Simulation summary

tetragonal CaPbSe2 (#141), carriers: both
functional: HSE06 with spin-orbit coupling where it matters
electron effective mass: 0.23 electron masses

bismuthinite (Bi2S3) (Pnma)
functional: r2SCAN+D4, without spin-orbit coupling
electron effective mass: 0.51 electron masses
experiment: electron mass = 0.76 m_e (polycrystal, 3.4e+19 carriers per cm³, 295 K)